Cm3TaO7 (Cmcm)
functional: DFT-HSE06
calculated minimum direct band gap: 4.46 eV

DyAlO3 (Pnma)
functional: DFT-HSE06
remark: 4f levels left out
calculated minimum direct band gap: 7.45 eV

LiPtSc$_6$I$_{12}$ (No. 148)
functional: DFT-HSE06
calculated minimum direct band gap: 0.63 eV

LiBa$_3$TeF$_5$ (No. 129)
functional: DFT-HSE06
calculated minimum direct band gap: 3.49 eV
calculated band gap in the presence of spin-orbit coupling: 3.20 eV

CaPb2MgO6 (R3)
functional: DFT-HSE06
calculated minimum direct band gap: 1.94 eV

LaAlTeO$_6$ (No. 163)
functional: DFT-HSE06
calculated minimum direct band gap: 5.86 eV
calculated band gap in the presence of spin-orbit coupling: 5.67 eV

Be$_3$TaN$_3$ (No. 194)
functional: DFT-HSE06
calculated minimum direct band gap: 2.14 eV
calculated band gap in the presence of spin-orbit coupling: 2.13 eV

BaCuSeF (No. 129)
functional: DFT-HSE06
calculated minimum direct band gap: 2.54 eV
calculated band gap in the presence of spin-orbit coupling: 2.46 eV
lab value: band gap = 3.0 eV (optical measurement)

Cu$_3$TaSeS$_3$ (No. 160)
functional: DFT-HSE06
calculated minimum direct band gap: 3.33 eV
calculated band gap in the presence of spin-orbit coupling: 2.73 eV

PbFCl-type bismuth oxide bromide
functional: DFT-HSE06
calculated minimum direct band gap: 3.34 eV
calculated band gap in the presence of spin-orbit coupling: 2.71 eV
lab value: smallest direct gap = 3.0 eV (293 K, optical absorption), band gap = 2.92 eV (experimental value quoted from Springer Materials)

Be2TeSe (Pna21)
functional: HSE06+D3
calculated minimum direct band gap: 3.38 eV
calculated band gap in the presence of spin-orbit coupling: 3.01 eV
calculated density: 4.99 g/cc
E$_{hull}$ (compound itself excluded from the hull): 29 meV/atom

Be4TeSe3 (P3m1)
functional: r2SCAN+rVV10
calculated minimum direct band gap: 3.00 eV

ZnGaPS (No. 160)
functional: DFT-HSE06
calculated minimum direct band gap: 2.85 eV
calculated band gap in the presence of spin-orbit coupling: 2.75 eV

CaSnN2 (P63/mmc)
functional: DFT-HSE06
calculated minimum direct band gap: 2.77 eV
calculated band gap in the presence of spin-orbit coupling: 2.78 eV
calculated density: 5.99 g/cc
E$_{hull}$ (compound itself excluded from the hull): 52 meV/atom
lab value: CaSnN2 (R-3m): band gap = 2.3 eV (UV-vis diffuse reflectance)

CaPd$_3$O$_7$ (No. 148)
functional: DFT-HSE06
calculated minimum direct band gap: 2.71 eV

ZnAl$_6$As$_4$Se$_4$ (No. 6)
functional: DFT-HSE06
calculated minimum direct band gap: 2.50 eV

strontium tungstate (SrWO$_4$) (No. 125)
functional: DFT-r2SCAN
calculated minimum direct band gap: 4.29 eV

cesium oxalate (Cs$_2$C$_2$O$_4$) (No. 55)
functional: DFT-HSE06
calculated minimum direct band gap: 4.96 eV
calculated band gap in the presence of spin-orbit coupling: 4.86 eV

Ni$_4$Ta$_2$O$_9$ (No. 165)
functional: DFT-HSE06
calculated minimum direct band gap: 4.76 eV
calculated density: 7.76 g/cc
E$_{hull}$ (compound itself excluded from the hull): 11 meV/atom

V$_2$SiO$_4$ (No. 74)
functional: DFT-HSE06
calculated minimum direct band gap: 2.90 eV

Cd$_2$ScIn$_5$O$_{10}$F$_2$ (No. 24)
functional: DFT-HSE06
calculated minimum direct band gap: 2.56 eV
calculated band gap in the presence of spin-orbit coupling: 2.56 eV

PbBi$_2$O$_4$ (No. 4)
functional: DFT-HSE06
calculated minimum direct band gap: 2.49 eV

Sr$_2$Ru$_3$O$_{12}$ (No. 15)
functional: DFT-r2SCAN
calculated minimum direct band gap: 0.12 eV

CaHg$_3$Cd$_3$O$_6$(OH)Cl (No. 8)
functional: DFT-HSE06
calculated minimum direct band gap: 1.76 eV